Computed values

ordered Cd0.6Mg0.4Te (space group Imm2, No. 44) / MGGAC / calculated energy band gap 2.63 eV; vs observed: Cd0.6Mg0.4Te (alloy, F-43m): band gap 2.35 eV (film, 5 K)
hexagonal GST-147, +1.5% uniaxial strain along [11-20] / optB86b-vdW / calculated energy band gap 0.21 eV; vs observed: GeSb4Te7 (amorphous): optical gap 0.5 eV (film, optical transmission)
Ba2Y2LiAg3 (space group I4mm), -0.5% uniaxial strain along [001] / WC+SOC / calculated energy band gap 0.00 eV
ordered GaAs0.8Sb0.2 (space group I-4m2, No. 119) / TASK / calculated energy band gap 1.07 eV